| Compound | Symmetry | System | Functional | Remark | Result | measured |
|---|---|---|---|---|---|---|
| TaMo3S8 | P-6m2 | +4.5% uniaxial strain along [0001], other dimensions held | GFN1-xTB (tight binding) | doubtful: it relaxed to a cell whose proportions differ from the given one's by over 8% | DOS within ~0.4 eV of E_F 0.204 states/eV per atom; E_strain 7.268 meV atom⁻¹; longitudinal stress in uniaxial tension (+) or compression (−) 2.540 GPa | - |
| β-Ga2O3 | C2/m | -1% biaxial strain in the (100) plane | PBEsol | - | E_strain 1.689 meV atom⁻¹; mean biaxial stress (tension positive) -2.388 GPa | - |
| LuYAl2O6 | Imm2 | - | PBE | doubtful | lowest optical phonon frequency at Γ (imaginary shown as negative) 68.97 cm⁻¹ | - |
| CoNiTi2O6 | R3 | - | MACE-MPA-0 (machine-learned potential) | without LO-TO splitting | highest phonon wavenumber at q = 0 (without LO–TO splitting) 673 cm⁻¹ | - |
| In2O3 | Pbcn | - | PBE | - | E_f -1.48 eV per atom | In2O3 (cubic, Ia-3): formation enthalpy -925.79 kJ/mol (298.15 K) |
| CaAl2 | P6/mmm | relaxed from P-3m1 | r²SCAN | - | E_f -0.28 eV per atom | CaAl2 (Fd-3m): formation enthalpy -100 kJ/mol |
| ordered GaP0.5Sb0.5 | P3m1 | pressurized to 3 GPa | WC | - | calculated energy band gap 0.00 eV | - |
| W5Mo | Cmmm | -3% uniaxial strain along [100] | PBE | - | a-axis length 3.084 angstrom; lattice parameter b 4.547 angstrom; lattice parameter c 13.58 angstrom; theoretical density 17.70 g cm⁻³; average nearest-neighbor distance 2.737 angstrom; min. Mo–1NN distance 2.731 angstrom | - |
| CoPtAl2 | P4/mmm | - | MACE-MPA-0 (machine-learned potential) | without LO-TO splitting | highest phonon wavenumber at q = 0 (without LO–TO splitting) 325 cm⁻¹ | - |
| SiS2 | Pa-3 | - | r²SCAN | doubtful: it includes the strain energy of another functional's geometry | energy per atom referenced to the Ibam structure 576.6 meV atom⁻¹ | - |
| MnS | P63/mmc | pressurized to 3 GPa | PET-OMat-S (machine-learned potential) | - | volume 14.4 Å³/atom | MnS (F-43m) at ambient pressure: volume 21.95 Å³/atom (diffraction) |
| VSe2 | - | 2D slab | PBEsol | without LO-TO splitting | highest phonon wavenumber at q = 0 (without LO–TO splitting) 351 cm⁻¹ | - |
| Ti3SiO8 | P2/m | biaxially strained by -3.6% in the (001) plane | PET-OMat-S (machine-learned potential) | - | volume 9.7 Å³/atom | - |
| ordered InSe0.5S0.5 | C2/m | - | r²SCAN+D3(BJ) | - | volume 28.0 Å³/atom | - |
| Rb2CsScF6 | I4/m | -1.2% biaxial strain in the (110) plane | r²SCAN | - | volume 20.2 Å³/atom | - |
| TiN | Fm-3m | on the lattice of HfN | PBE | - | bulk modulus 106 GPa | unstrained TiN (rock-salt, Fm-3m): bulk modulus 318 GPa |